Compound; Space group; Theory; Formation energy [eV per atom]; measured
CdI2-type MgI2; P-3m1; r²SCAN+rVV10; -1.22; formation enthalpy -368.5 kJ/mol, or -1.273 eV/atom (powder, 298 K, solution calorimetry)
NaCl-type neptunium monoselenide; -; r²SCAN+rVV10; -1.70; -
half-Heusler LiMgP; F-43m; HSE06; -0.87; -
rock-salt cadmium selenide; -; HSEsol; -0.61; CdSe (α, P63mc): formation enthalpy -142.6 kJ/mol (298.15 K, Knudsen/torsion effusion)
lithium difluorophosphate; P-421m; rev-vdW-DF2; -1.95; -
LaUSb2S2; P4/nmm; r²SCAN; -1.56; -
Mn3Sn2; Pnma; r²SCAN; -0.06; -
CaBi2Al2O7; R32; r²SCAN; -2.41; -
SrCdSb2; P21/m; r²SCAN+rVV10; -0.70; -
magnesium alanate; C2; vdW-DF-cx; -0.01; MgAl2H8 (P-3m1): formation enthalpy -96.6 kJ/mol, or -0.091 eV/atom (single crystal)
silver carbonate; C2/c; PBE+D3; -0.71; Ag2CO3 (P21/m): formation enthalpy -505.8 kJ/mol, or -0.8737 eV/atom (powder, 298 K, standard thermochemical value)
K6CaSi8; Pa-3; r²SCAN; -0.13; -
zirconium monobromide; P4/nmm; GGA-PBE; -0.75; -
Li7VO4F4; F-43m; r²SCAN; -2.83; -
RbSb2O3Br; Fmm2; r²SCAN+rVV10; -1.57; -
SrNi2Si; Pmmn; r²SCAN; -0.51; -
NdIr2B2; Fddd; GGA-PBE; -0.72; -
Na2UTiO6; R-3; r²SCAN; -2.95; -
CoMnO3(OH); Pc; r²SCAN+U; -1.42; -
yttrium hydroxide; Pmn21; r²SCAN+rVV10; -2.11; Y(OH)3 (P63/m): formation enthalpy -337.6 kcal/mol (298 K)
Au2Ga2Bi; P63/mmc; r²SCAN; -0.13; -
ZnInON; Pmn21; r²SCAN; -0.82; -
YOs2B2; I4/mmm; r²SCAN; -0.45; -
TlCrICl2; I4/m; GGA-PBE; -0.87; -